Simulation summary

| Crystal | Symmetry | Case | Method | Remark | Result | lab value |
|---|---|---|---|---|---|---|
| Al₂AsP₂SbTl₂ | Pmm2, #25 | (1,1) superlattice | MS1 | doubtful: the gap is so narrow that the bands may be inverted | directionally averaged hole effective mass (harmonic mean) 0.070 m_0 | - |
| AgAl | P3̄m1, #164 | (4,4) superlattice | r²SCAN | - | cell volume per atom 17 Å3/atom | AgAl (R-3m): volume = 17.18 Å³/atom (diffraction) |
| AlGaGe₄Ni₄Si₂ | P1, #1 | (1,1) superlattice | LDA | - | density of electronic states g(E) within roughly 0.4 eV on either side of the Fermi level 0.258 states/eV per atom | - |
| AsMgP | C222, #21 | (2,2) superlattice | SG4 | doubtful | static ε_r 15 | - |
| CdPb₂S₃ | Immm, #71 | - | r²SCAN | - | enthalpy of formation -0.7 eV/atom | - |
| rock-salt BrK | Fm3̄m, #225 | - | AM05 | - | calculated E_g 4.4 eV | band gap = 7.3 eV (threshold of recombination-luminescence excitation) |
| AlGaInN₄Sc | Pm, #6 | (1,1) superlattice | GAM | - | R(589 nm) 21.40 %; n(589 nm) 2.714; k (589 nm) 0.127; n(193 nm) 1.980; k (193 nm) 1.726 | - |
| CuAgAs2S2 | Pmc21 | 1 + 1 superlattice | SG4 | - | cell volume per atom 21 Å3/atom | - |
| MoPdPt | Cmme, #67 | (2,2) superlattice | r²SCAN | - | mean interatomic distance between platinum and its 12 nearest neighbouring atoms 2.792 Å | - |
| CaH₆MgSr | P3̄m1, #164 | (2,2) superlattice | rSCAN | doubtful: it includes the strain energy of another functional's geometry | enthalpy of formation -0.5 eV/atom | - |
| InNb | R3̄m, #166 | - | vdW-DF-cx | doubtful: it includes the strain energy of another functional's geometry | enthalpy of formation 0.3 eV/atom | - |
| TiO2 | I41/amd | - | HSE06 | - | cell volume per atom 24 Å3/atom | TiO2 (P42/mnm): volume = 10.40 Å³/atom (diffraction) |
| Bi4Te2S | R-3m | - | GFN1-xTB (tight binding) | doubtful: it relaxed to a cell whose proportions differ from the given one's by over 8% | cell volume per atom 29 Å3/atom | - |
| AuCd₂In₂Rh | P4mm, #99 | (3,3) superlattice | r²SCAN | - | cell volume per atom 22 Å3/atom | - |
| FeMoTa₂ | P4/mmm, #123 | - | TM | - | magnetic moment per atom 0.1 μB per atom | - |
| LaScAl4 | Pmma | 2 + 2 superlattice | GGA-PBEsol | - | enthalpy of formation -0.5 eV/atom | - |
| CaUSi4 | I-4m2 | 1 + 1 superlattice | r²SCAN | doubtful: it relaxed to a cell whose proportions differ from the given one's by over 8% | enthalpy of formation -0.4 eV/atom | - |
| AlNiRu₂ | Fm3̄m, #225 | - | GGA-PBEsol | - | lattice parameter a 5.862 Å; theoretical density 9.492 g/cm^3; mean nearest-neighbor separation 2.538 Å; mean interatomic distance between ruthenium and its 8 nearest neighbouring atoms 2.538 Å | - |
| AlGaSSe | P3m1, #156 | - | r²SCAN+D3(BJ) | - | directionally averaged hole effective mass (harmonic mean) 0.504 m_0 | - |
| Al₂In₂NPSb₂ | P4̄m2, #115 | (2,2) superlattice | GGA-PBEsol | - | enthalpy of formation 0.0 eV/atom | - |
| CrP | P6₃/mmc, #194 | - | GGA-PBEsol | - | density of electronic states g(E) within roughly 0.4 eV on either side of the Fermi level 0.586 states/eV per atom | - |
| Cr₃Ge₂Mo₃ | R3̄, #148 | (2,2) superlattice | GGA-PBEsol | - | bulk modulus B_0 252 GPa | - |
| Hg₃SSeTe₂Zn | P3m1, #156 | (1,1) superlattice | GGA-PBEsol | - | cell volume per atom 29 Å3/atom | - |
| AgAuBa₂F₂O₄Sr₂ | C2/m, #12 | (4,4) superlattice | HISS+SOC | - | electron effective mass m* 1.21 m_0 | - |
| Ta3Nb3Te2 | R-3 | 2 + 2 superlattice | HSEsol | - | density of electronic states g(E) within roughly 0.4 eV on either side of the Fermi level 0.412 states/eV per atom | - |
| CaRu2Ni3 | P6/mmm | - | r²SCAN | - | density of electronic states g(E) within roughly 0.4 eV on either side of the Fermi level 0.939 states/eV per atom; spin polarisation in the vicinity of the Fermi level -32.11 %; largest local magnetic moment (spin contribution) 1.483 μB | - |
| HgSe₂Sn | - | 2D sheet, parallel-stacked bilayer, Se on top of Sn | HSE06+D3(BJ) | - | calculated E_g 0.2 eV | - |
| BaSrOTe | P4/nmm | 1 + 1 superlattice | r²SCAN | doubtful: two programs disagree under PBEsol | directionally averaged hole effective mass (harmonic mean) 0.823 m_0 | - |
| Co₃Ir₂Ni₃ | Pmm2, #25 | (1,1) superlattice | TM | - | density of electronic states g(E) within roughly 0.4 eV on either side of the Fermi level 1.103 states/eV per atom; spin polarisation in the vicinity of the Fermi level -43.61 %; largest local magnetic moment (spin contribution) 1.841 μB | - |
| CaRhSi | P4/nmm | - | SG4 | - | density of electronic states g(E) within roughly 0.4 eV on either side of the Fermi level 0.501 states/eV per atom | - |
| FeHf₄Ir₂Mn | P4/mmm, #123 | (1,1) superlattice | LDA | - | magnetic moment per atom 0.1 μB per atom | - |
| Co₂GeMn₂Si | P6̄m2, #187 | (1,1) superlattice | HSE06 | - | magnetic moment per atom 1.5 μB per atom | - |